Crystal; Symmetry; Case; Functional; Cell volume per atom [Å3/atom]; measured
pyrite-type silicon diphosphide; Pa-3, #205; no spin; r²SCAN; 16; SiP2 (Pa-3): volume 15.36 Å³/atom (diffraction)
LaGdFeC2; Pnma, #62; -; PBE; 17; -